Simulation summary

formula  space group  system  theory  remark  result  experiment
PdIrSi2  P21/m  -  MACE-MPA-0 (machine-learned potential)  without LO-TO splitting  maximum zone-center phonon frequency (no LO-TO splitting) 381 cm^-1  -
K2VOF5  C2/c  -  r2SCAN  -  net magnetic moment μ 0.00 μB/atom  -
Si8CGe7  Amm2  -2% [100] uniaxial strain  r2SCAN  -  volume per atom 19.4 Å^3/atom  -
Mn2PCl  P3m1  alternating spin-up and spin-down (0001) planes  PBEsol  doubtful  volume per atom 14.8 Å^3/atom  -
Mg4SnSiO8  C2/m  -  SevenNet-0 (machine-learned potential)  -  min. optical phonon freq. at Γ (imag. as negative) 141.9 cm^-1  -
Al3P2As  Imm2  -  AM05  doubtful  average electron effective mass 0.32 m₀  -
Ge3N4 (trigermanium tetranitride)  I-43d  -  rev-vdW-DF2  -  ΔEf -0.08 eV per atom  Ge3N4 (phase not stated): formation enthalpy -15.1 kcal/mol, or -0.0935 eV/atom (298 K)
α-silver orthovanadate  -  -  LDA  -  average electron effective mass 1.26 m₀  -
ScAl3C3  P63/mmc  +1% [0001] uniaxial strain  CHGNet 0.3.0 (machine-learned potential)  -  strain energy 0.613 meV/atom; σ (uniaxial, tension positive) 1.829 GPa  -
K3Mo2O7I  P63/mmc  using the K3Mo2O7Br cell parameters  TPSS  -  calculated direct band gap 3.004 eV  -
Mg2Mn2AsP  Pnma  -  PBE  -  net magnetic moment μ 0.00 μB/atom  -
L12 FeNi3  Pm-3m  -  MEAM (force field)  without LO-TO splitting  maximum zone-center phonon frequency (no LO-TO splitting) 305 cm^-1  -
HfZr2Ni3Al3  Amm2  +3% biaxial strain in the (001) plane  PBE  -  a 3.613 Å; lattice parameter b 12.24 Å; lattice parameter c 6.707 Å; D_calc 6.922 g cm⁻³; mean nearest-neighbor separation 2.577 Å; smallest first-neighbour distance of hafnium 2.737 Å  -
B1 germanium carbide  -  (001) biaxial strain, ε = -3%  GFN1-xTB (tight binding)  -  mean density of states in a window of roughly ±0.2 eV centred on EF 0.455 states/eV per atom; average Fermi velocity 5.203 10⁵ m/s; strain energy 20.91 meV/atom; average of the two in-plane principal stresses (tension taken as positive) -11.44 GPa  -
In3GaN4  R3m  -  PBEsol  -  Voigt–Reuss–Hill shear modulus 57.86 GPa; Young's modulus E in the Hill approximation 153.0 GPa; stiffness matrix element C11 233.7 GPa; stiffness matrix element C12 101.2 GPa; stiffness matrix element C13 86.12 GPa; stiffness matrix element C33 279.6 GPa  -
InGa2P2As  Imm2  -1.2% [100] uniaxial strain  HSE06@PBE  -  calculated VBM–CBM gap 1.47 eV  -
KInClBr  P4mm  +2% biaxial strain in the (100) plane  PBE  -  volume per atom 30.6 Å^3/atom  -
ZrCuSiAs  P4/nmm  (001) biaxial strain, ε = -1%  PBEsol  -  mean density of states in a window of roughly ±0.2 eV centred on EF 0.183 states/eV per atom; strain energy 2.790 meV/atom; average of the two in-plane principal stresses (tension taken as positive) -2.720 GPa  -
PbSiAs2  R3m  external pressure of 4.5 GPa  PBE0  doubtful: the run may have ended in a false, metastable or unconverged electronic or spin state  calculated VBM–CBM gap 0.00 eV  -
Pb2ZnF6  I4/mmm  -  r2SCAN+rVV10  -  directional harmonic mean hole mass ⟨1/mh*⟩⁻¹ 1.163 m₀  -
hcp Fe  P63/mmc  -  LDA  doubtful  volume per atom 9.5 Å^3/atom  Fe (Im-3m): volume 11.78 Å³/atom (diffraction)
GaS (gallium monosulfide)  R-3m  -  LDA  -  volume per atom 20.9 Å^3/atom  GaS (P63/mmc): volume 21.57 Å³/atom (diffraction)
ZrSiC2  P63mc  -3% biaxial strain in the (0001) plane  GLLB-SC  -  directional harmonic mean hole mass ⟨1/mh*⟩⁻¹ 0.656 m₀  -
MnFeNi6  P4/mmm  +0.75% biaxial strain in the (001) plane  MEAM (force field)  -  strain energy 0.946 meV/atom; average of the two in-plane principal stresses (tension taken as positive) 1.772 GPa  -